Calculated properties

## Ba2MnAuTe2F3 [Cm]
r²SCAN+rVV10 results
maximum local moment m_max: 4.31 μB
magnetization: 0.00 T
spin polarization ratio at the Fermi energy (absolute value): 0.00 %
ferromagnetic stabilization energy relative to the lowest competing magnetic order: -70.6 meV per magnetic atom

## ScZr3N5 [C2/m]
DFT-r2SCAN results
mass density: 5.94 g/cm3
formation energy ΔE_cp relative to the most competing phases: 25 meV/atom
atomization energy per atom: 6.87 eV/atom

## MnTiIrO6 [P312]
r²SCAN+U results
formation energy from the elements: -1.9 eV/atom

## Sc2MoN4 [P4/nmm]
DFT-r2SCAN results
mass density: 4.82 g/cm3
formation energy ΔE_cp relative to the most competing phases: 223 meV/atom
atomization energy per atom: 5.91 eV/atom
D(E_F): 0.05 per eV per atom

## Sc2Au3P4 [P-1]
r²SCAN+rVV10 results
formation energy from the elements: -0.7 eV/atom

## Co2TaO6 [P42/mnm], double counting: following, bands: pbesol, kelvin: 600
PBEsol+DMFT at 600 K, paramagnetic results
DMFT bandgap E_g in the PM phase: 0.0 eV
DFT+DMFT mass enhancement factor: 1.77
linear specific-heat coefficient γ (DMFT, per f.u.): 37.1 mJ/(mol K²)
max. long-lived local moment m_z (DMFT, PM phase): 0.49 μB
maximum root-mean-square z component of the instantaneous local moment in DMFT: 1.35 μB

## Cu3Mg4Fe3Sb2O15 [P-62m]
r²SCAN+U results
formation energy from the elements: -1.9 eV/atom

## MnFeB2 [Pmn21]
DFT-PBEsol results
magnetic moment per atom: 0.8 Bohr magnetons per atom
lab value: MnFeB2 (alloy, Pnma): saturation moment per atom 0.6816 μB (magnetometry)

## NdHfAl2 [R3m]
DFT-r2SCAN results
mean atomic volume: 21 Å³ per atom

## Fe3InRh2O9 [R-3c]
r²SCAN+U results
net magnetization μ₀M with unconstrained spin directions: 0.00 T
m_net per magnetic atom (spins free to rotate): 0.00 μB

## TlMg2OsO6 [P-1]
DFT-HSE06 results
mean atomic volume: 12 Å³ per atom

## Cu3GaO3 [C2/m]
DFT-r2SCAN results
theoretical band gap E_g: 0.0 eV

## Ca2C [P42/mnm]
DFT-r2SCAN results
mean atomic volume: 24 Å³ per atom

## (CH3F)2(Cl2) [C2/m]
DFT-HSE06 results
theoretical smallest valence-to-conduction band separation at the same k-point: 4.66 eV

## CsInSiO4 [C2221]
r²SCANh results
magnetic moment per atom: 0.0 Bohr magnetons per atom

## Ti4Co2Pd3Sn4(101) [P42/nmc]
DFT-r2SCAN results
surface formation energy: 1.7 J m⁻²

## HfTiMnNiSi2(100) [P21/m]
r²SCAN+rVV10 results
surface formation energy: 2.9 J m⁻²

## V9InSn2 [P42/mmc]
DFT-r2SCAN results
formation energy from the elements: -0.1 eV/atom

## CoSi2Bi [Immm]
r²SCAN+rVV10 results
magnetic moment per atom: 0.0 Bohr magnetons per atom

## Ag2Zn3SiAs4 [P-3m1]
r²SCAN+rVV10 results
formation energy from the elements: 0.1 eV/atom

## InSnSiSb [Pm]
r²SCAN+rVV10 results
mass density: 5.17 g/cm3
formation energy ΔE_cp relative to the most competing phases: 69 meV/atom
atomization energy per atom: 3.46 eV/atom
D(E_F): 0.03 per eV per atom

## Mn2NiSn [F-43m]
DFT (LDA) results
spin-spiral twist rate from the generalised Bloch theorem: 0 ° per nm

## La5Al12 [Immm]
DFT-r2SCAN results
mass density: 4.11 g/cm3
atomization energy per atom: 4.19 eV/atom
D(E_F): 0.451 per eV per atom

## Ba2Sr2MnFeTaWO12 [R3]
DFT-r2SCAN results
mean atomic volume: 13 Å³ per atom